Computed values

Q: What does vdW-DF-C09 give for a 2D sheet of In5GaTe3Se3 (space group Cm, #8) (2-layer-thick film) (remark: doubtful)?
A: The electron affinity χ is 4.2 eV.

Q: What does LDA give for a (110) film of InSb (about 11 Å thick, with Bi for the outermost Sb)?
A: The electron affinity χ is 4.0 eV.

Task: estimate the r2SCAN result for a 2D sheet of 1T-HfS2 (2-layer-thick film).
Answer: electron affinity χ 5.1 eV

Task: estimate the PBE result for the (100) surface of baddeleyite-type TiO2 (space group P21/c) (14.1 Å film).
Answer: electron affinity χ 5.3 eV
In experiments on TiO2 (phase not stated), the electron affinity is 3.9 eV.

Q: What does PBE give for the (11-20) face of ZnHfSb2 (space group R3m, #160) (4.5-Å-thick slab)?
A: The electron affinity χ is 4.4 eV.

Q: What does HSE06 give for the (11-20) face of SnGeSeTe (space group R3m, #160) (8.3-Å-thick slab)?
A: The electron affinity χ is 3.9 eV.

Task: estimate the RPBE result for the (110) face of 3C-GaP (3.8-Å-thick slab).
Answer: electron affinity χ 3.5 eV
As measured, it has an electron affinity of 3.74 eV ((110) face, photoemission ionisation energy less the band gap).

Task: estimate the RPBE result for a neutral Se-site vacancy (VSe) in a sheet of Mo3Se2S4 (supercell size: 36 atoms) (remark: doubtful).
Answer: electron affinity χ 4.4 eV

Q: What does r2SCAN give for the (11-20) face of wurtzite CdTe (9.2-Å-thick slab)?
A: The electron affinity χ is 3.6 eV.
Measurements on CdTe (F-43m) find an electron affinity of 4.28 eV.

Task: estimate the r2SCAN+D3(BJ) result for a sheet of 4H-SnS2 (space group P63mc) (2 layers).
Answer: electron affinity χ 5.3 eV
Experimentally, SnS2 (P-3m1) has an electron affinity of 4.16 eV (single crystal, 300 K, slight surface contamination, possible band bending, XPS and IPES).

Q: What does PBEsol give for the (10-10) surface of wurtzite InAs (space group P63mc) (7.4 Å film)?
A: The electron affinity χ is 4.1 eV.
As measured, InAs (cubic, F-43m) has an electron affinity of 4.9 eV.

Task: estimate the r2SCAN+rVV10 result for the (110) face of ordered K0.5Rb0.5Au (space group Fm-3m, #225) (5.8-Å-thick slab).
Answer: electron affinity χ 2.3 eV

Task: estimate the SCAN result for a 2D sheet of Si4H (outermost H replaced by F).
Answer: electron affinity χ 5.8 eV

Q: What does PBEsol+D3 give for a sheet of Al2SeS (space group R3m) (2 layers) (remark: doubtful)?
A: The electron affinity χ is 4.3 eV.

Q: What does rSCAN give for the (11-20) face of Zn3STe2 (space group P3m1, #156) (8.3-Å-thick slab)?
A: The electron affinity χ is 3.4 eV.

Q: What does PBE give for the (010) face of Ga2AsN (space group Cm, #8) (10.7-Å-thick slab)?
A: The electron affinity χ is 3.9 eV.

Q: What does LDA give for a sheet of Ge3H (with Cl for the outermost H)?
A: The electron affinity χ is 5.7 eV.

Task: estimate the HSE06@PBE result for a (11-20) surface slab of ordered Ga0.6Al0.4Sb (parent-cubic {110} orientation, thickness of about 9 Å, with replacement of the outermost antimony by phosphorus).
Answer: electron affinity χ 4.3 eV

Task: estimate the LDA result for a 2D sheet of In3Al2GaS3Se3 (remark: doubtful).
Answer: electron affinity χ 3.8 eV

Task: estimate the AM05 result for the (10-10) face of bromellite (BeO) (9.3-Å-thick slab).
Answer: electron affinity χ 1.2 eV
Experimentally, BeO (P63mc) has an electron affinity of 1.5 eV.

Task: estimate the PBE+D3 result for the (010) face of ordered AlP0.5As0.5 (space group Cm, #8) (4.0-Å-thick slab).
Answer: electron affinity χ 3.5 eV

Q: What does PBE+U give for a (100) surface slab of ordered Zr0.5Ti0.5O2 (ca. 8 Å thick, outermost oxygen exchanged for sulfur)?
A: The electron affinity χ is 4.1 eV.

Q: What does LDA give for the (11-20) surface of Al2NP (space group P3m1) (3.5 Å film)?
A: The electron affinity χ is 3.2 eV.

Q: What does PBEsol give for a 2D sheet of ZrSn2S6?
A: The electron affinity χ is 6.2 eV.

Task: estimate the PBE result for the (11-20) face of ordered Ga0.4Al0.6Sb (space group R3m, #160) (8.8-Å-thick slab).
Answer: electron affinity χ 4.0 eV

Task: estimate the HSE06@PBE result for the (11-20) surface of InGaP2 (space group P3m1) (4.0 Å film).
Answer: electron affinity χ 3.5 eV

Q: What does PBE give for the (110) face of zinc blende ZnS (7.6-Å-thick slab)?
A: The electron affinity χ is 3.5 eV.
Experiment gives it an electron affinity of 3.8 eV ((110) face, photoemission ionisation energy minus band gap).

Q: What does PBEsol give for the (110) face of CoSbO4 (space group Imma, #74) (4.2-Å-thick slab)?
A: The electron affinity χ is 5.2 eV.

Q: What does PBEsol give for the (100) face of Na3PSe4 (space group P-42_1c, #114) (11.1-Å-thick slab)?
A: The electron affinity χ is 4.0 eV.

Task: estimate the r2SCAN result for the (11-20) face of Mg2Zn2S3Se (space group P3m1, #156) (9.8-Å-thick slab).
Answer: electron affinity χ 3.1 eV

Task: estimate the PBEsol result for the (11-20) surface of CaCuP (space group P63/mmc) (4.0 Å film).
Answer: electron affinity χ 2.9 eV

Task: estimate the RPBE result for the (11-20) face of Sn2CGe (space group R3m, #160) (4.0-Å-thick slab).
Answer: electron affinity χ 3.9 eV